First-principles data

WTe2, sheet, two layers, parallel, Te over Te
functional: rev-vdW-DF2
length of lattice vector a: 3.535 angstrom
average nearest-neighbor distance ⟨dNN⟩: 2.733 angstrom
z_max − z_min of the atomic positions: 11.51 angstrom
center-to-center interlayer distance: 7.871 angstrom

S₂Sn, atomically thin sheet, bilayer, parallel stacking, S over Sn
functional: PBE+D3(BJ)
length of lattice vector a: 3.659 angstrom
average nearest-neighbor distance ⟨dNN⟩: 2.579 angstrom
z_max − z_min of the atomic positions: 8.902 angstrom
center-to-center interlayer distance: 5.941 angstrom

Ga₂SeTe, atomically thin sheet, bilayer, parallel stacking, Te over Ga
functional: r2SCAN+D3(BJ)
length of lattice vector a: 3.918 angstrom
average nearest-neighbor distance ⟨dNN⟩: 2.496 angstrom
z_max − z_min of the atomic positions: 13.11 angstrom
center-to-center interlayer distance: 8.268 angstrom

Te₂Ti, atomically thin sheet, parallel-stacked bilayer, Te on top of Te
functional: PBE+D3(BJ)
length of lattice vector a: 3.666 angstrom
average nearest-neighbor distance ⟨dNN⟩: 2.752 angstrom
z_max − z_min of the atomic positions: 10.82 angstrom
center-to-center interlayer distance: 7.287 angstrom

LaNiC2 (space group Amm2)
functional: DFT-PBE
length of lattice vector a: 4.002 angstrom
lattice parameter b: 4.568 angstrom
unit cell dimension c: 6.132 angstrom
D_calc: 6.566 g/cm^3
average nearest-neighbor distance ⟨dNN⟩: 1.877 angstrom
average distance from La to its 14 nearest neighbors: 2.947 angstrom
expt.: a = 3.96, b = 4.564, c = 6.203 Å (orthorhombic Amm2, powder XRD, on the paper's own axes)

rhombohedral MoS₂
functional: PBE+D3(BJ)
length of lattice vector a: 3.152 angstrom
unit cell dimension c: 17.96 angstrom
D_calc: 5.160 g/cm^3
average nearest-neighbor distance ⟨dNN⟩: 2.399 angstrom
average distance from S to its 3 nearest neighbors: 2.399 angstrom
expt.: a = 3.17, c = 18.38 Å (3R), density 5.0098 g/cm³ (3R, single crystal)

Se₂Ti, atomically thin sheet, parallel-stacked bilayer, Se on top of Se
functional: PBE+D3(BJ)
length of lattice vector a: 3.479 angstrom
average nearest-neighbor distance ⟨dNN⟩: 2.544 angstrom
z_max − z_min of the atomic positions: 9.680 angstrom
center-to-center interlayer distance: 6.545 angstrom

MnWSi2 (space group Amm2)
functional: DFT-PBEsol
length of lattice vector a: 3.971 angstrom
lattice parameter b: 3.012 angstrom
unit cell dimension c: 8.663 angstrom
D_calc: 9.454 g/cm^3
average nearest-neighbor distance ⟨dNN⟩: 2.391 angstrom
average distance from Mn to its 7 nearest neighbors: 2.481 angstrom

CdF₂, atomically thin sheet
functional: PBE+D3(BJ)
length of lattice vector a: 3.523 angstrom
average nearest-neighbor distance ⟨dNN⟩: 2.271 angstrom
z_max − z_min of the atomic positions: 2.023 angstrom

MnNiSeTe (space group P3m1)
functional: DFT-PBE
length of lattice vector a: 3.894 angstrom
unit cell dimension c: 5.739 angstrom
D_calc: 7.055 g/cm^3
average nearest-neighbor distance ⟨dNN⟩: 2.624 angstrom
average distance from Se to its 6 nearest neighbors: 2.628 angstrom

Sb₂SeTe₂, atomically thin sheet, double layer, interlayer rotation 180°, Te at the Se top site
functional: PBE+D3(BJ)
length of lattice vector a: 4.157 angstrom
average nearest-neighbor distance ⟨dNN⟩: 2.947 angstrom
z_max − z_min of the atomic positions: 18.19 angstrom
center-to-center interlayer distance: 10.91 angstrom

HfSTe, atomically thin sheet, double layer, interlayer rotation 180°, S at the Te top site
functional: PBE+D3(BJ)
length of lattice vector a: 3.750 angstrom
average nearest-neighbor distance ⟨dNN⟩: 2.653 angstrom
z_max − z_min of the atomic positions: 10.09 angstrom
center-to-center interlayer distance: 6.859 angstrom

RuNiGeSi (space group Pm)
functional: DFT-PBE
length of lattice vector a: 5.677 angstrom
lattice parameter b: 3.109 angstrom
unit cell dimension c: 6.196 angstrom
D_calc: 7.910 g/cm^3
average nearest-neighbor distance ⟨dNN⟩: 2.377 angstrom
β (conventional cell): 90.11 °

Ge₃Sn (space group P3m1)
functional: DFT-r2SCAN
length of lattice vector a: 4.162 angstrom
unit cell dimension c: 6.885 angstrom
D_calc: 5.412 g/cm^3
average nearest-neighbor distance ⟨dNN⟩: 2.515 angstrom
average distance from Ge to its 4 nearest neighbors: 2.545 angstrom

AlInN₃Sc (space group I4mm)
functional: DFT-PBEsol
length of lattice vector a: 3.153 angstrom
unit cell dimension c: 13.14 angstrom
D_calc: 5.818 g/cm^3
average nearest-neighbor distance ⟨dNN⟩: 2.078 angstrom
average distance from In to its 6 nearest neighbors: 2.248 angstrom

LaO₃Y (space group P3m1)
functional: DFT-PBE
length of lattice vector a: 3.812 angstrom
unit cell dimension c: 6.047 angstrom
D_calc: 6.018 g/cm^3
average nearest-neighbor distance ⟨dNN⟩: 2.333 angstrom
average distance from La to its 7 nearest neighbors: 2.499 angstrom